Calculated properties

Ba2AcNbO6 in Fm-3m by r²SCAN => density 6.67 g/cm³, energy above competing phases 62 meV/atom, cohesive energy 6.29 eV/atom
Al1 Cl1 O1 in I4/m, #87 by HSE => theoretical band gap 5.96 eV
O12 P3 V2 in C2, #5 by r²SCAN+U => volume 12.7 Å³ per atom [observed: O12 P3 V2 (P21/c): volume 12.20 Å³/atom (diffraction)]
intermetallic WNi6Al in P4/mmm, #123 by r²SCAN => net magnetic moment 0.00 μB per atom
Fe1 O8 S2 Tl1 in R-3, #148 by r²SCAN => volume 14.0 Å³ per atom
K2NaRhCl6 in P-3m1 by HSEsol => formation energy -1.62 eV per atom
intermetallic ScNbIn2 in P4/mmm, #123 by r²SCAN => net magnetic moment 0.16 μB per atom
Ac2 F4 Se1 in R3m, #160 by r²SCANh => theoretical least direct gap 4.64 eV, density 7.85 g/cm³, energy above competing phases 85 meV/atom
intermetallic YZrSn in Pnma, #62 by r²SCAN => formation energy -0.64 eV per atom
Be4 N4 Si1 in Pmm2, #25 by r²SCAN => density 3.00 g/cm³, energy above competing phases 60 meV/atom, cohesive energy 5.57 eV/atom
MnNiP (manganese nickel phosphide) in P4/mmm, #123 by r²SCAN+rVV10 => formation energy 0.03 eV per atom
1T-HfS2 in P-3m1 by HSE => theoretical band gap 1.85 eV [observed: band gap 1.96 eV]
B1 F2 O1 Tl1 in Pnma, #62 by GGA-PBE => net magnetic moment 0.00 μB per atom
Ca2ZnWO6 (calcium zinc tungsten oxide) in I4/m, #87 by HSE => formation energy -2.47 eV per atom
CuSeO4·H2O in P-1 by r²SCAN => volume 10.7 Å³ per atom [observed: volume 10.67 Å³/atom (diffraction)]
Rb2MnCl5 (rubidium manganese chloride) in Cmc2_1, #36 by r²SCAN+U+rVV10 => density 2.81 g/cm³, energy above competing phases 18 meV/atom
TaGeAs in I4mm by r²SCAN => volume 16.3 Å³ per atom
CePd2P2 in I4/mmm by r²SCAN => largest atomic moment 0.87 μB, magnetisation 0.00 T, size of the spin polarisation at Fermi level 0.0 %, lead of parallel spins over the best other order -5 meV per magnetic atom [observed: saturation moment per atom 0.386 μB (ThCr2Si2-type tetragonal, single crystal, VSM magnetometry)]
Al2 F5 Na1 O1 in P4/mmm, #123 by r²SCAN => volume 10.7 Å³ per atom
ZnBe2CrN4 (zinc beryllium chromium nitride) in Pmn2_1, #31 by GW (G₀W₀@r²SCAN) => theoretical band gap 2.50 eV
AgBi2VO6 (silver bismuth vanadium oxide) in Cm, #8 by r²SCAN => formation energy -1.60 eV per atom
intermetallic Ba2Ni3Pd12Ag2 in R-3m, #166 by r²SCAN => shear modulus 41 GPa, Young's modulus 110 GPa
F4 O1 Os1 Rb1 in C2/m, #12 by r²SCAN+rVV10 => density 5.97 g/cm³, energy above competing phases -23 meV/atom, cohesive energy 4.52 eV/atom
SbTeI in C2/m by GGA-PBE => volume 39.8 Å³ per atom [observed: volume 34.63 Å³/atom (diffraction)]